Simulation summary

tetragonal ordered AlP₀.₈As₀.₂ (#82) by GFN1-xTB (tight binding) -> incompressibility 70 GPa
C15 HfZn2 (Fd-3m) by r2SCAN -> incompressibility 122 GPa
B1 InN by WC -> incompressibility 178 GPa; vs experiment: bulk modulus 163 GPa (rock-salt, high-pressure phase, zero-pressure value, energy-dispersive XRD)
hexagonal ordered W₀.₂₅Mo₀.₇₅S₂ (#187) by r2SCAN+rVV10 -> incompressibility 58 GPa
Zr2TaNbN4 (P-6m2) by PET-OMat-S (machine-learned potential) -> incompressibility 281 GPa
tetragonal MoCoNi (#107) by MACE-MPA-0 (machine-learned potential) -> incompressibility 184 GPa
monoclinic NaMnO₂ (#12), in the unit cell of NaNiO₂ by PBE -> incompressibility 141 GPa
Pb2SnTiO6 (Pmm2) by MACE-MPA-0 (machine-learned potential) -> incompressibility 73 GPa
CuAu-type In₀.₅Ga₀.₅P by PBEsol -> incompressibility 74 GPa
fcc Ir by PBEsol -> incompressibility 391 GPa; vs experiment: bulk modulus 341 GPa (fcc, 300 K, neon pressure medium, to 70 GPa, XRD compression)
trigonal Sc₃C₂Cl (#164) by SevenNet-0 (machine-learned potential) -> incompressibility 116 GPa
monoclinic TiTa₅Ru₆ (#10) by MACE-MPA-0 (machine-learned potential) -> incompressibility 242 GPa
diamond-cubic Ge by PBEsol -> incompressibility 69 GPa; vs experiment: bulk modulus 75 GPa (4-coordinated)
TiMoCu4 (F-43m) by PET-OMat-S (machine-learned potential) -> incompressibility 153 GPa
monoclinic Co₄Ni₄Si₃Ge (#6) by PET-OMat-S (machine-learned potential) -> incompressibility 200 GPa
trigonal Ti₃Nb₃Al₂C₄ (#156) by PET-OMAD-S (machine-learned potential) -> incompressibility 169 GPa
orthorhombic VSnS₄ (#65) by PET-OMat-S (machine-learned potential) -> incompressibility 77 GPa
trigonal ordered SrBr₀.₅I₁.₅ (#156) by PBE+D3(BJ) -> incompressibility 13 GPa
triclinic NiTa₂O₆ (#2) by PET-OMat-S (machine-learned potential) -> incompressibility 82 GPa
monoclinic SnGeSi₄N₈ (#6) by PET-OMat-S (machine-learned potential) -> incompressibility 188 GPa
gray Se by PET-OMat-S (machine-learned potential) -> incompressibility 8 GPa; vs experiment: bulk modulus 7.9 GPa (hexagonal, piston displacement)
α-CsPbI3 (Pm-3m) by PBE -> incompressibility 15 GPa; vs experiment: CsPbI3 (Pnma): bulk modulus 14 GPa (powder, synchrotron XRD in a diamond anvil cell)
rhombohedral BiSbSe₂Te (#160) by PBE+D3(BJ) -> incompressibility 40 GPa; vs experiment: BiSbSe2Te (alloy, R-3m): bulk modulus 46.5 GPa (high-pressure X-ray diffraction)
trigonal Zr₁₀Pb₇ (#162) by PET-OMat-S (machine-learned potential) -> incompressibility 95 GPa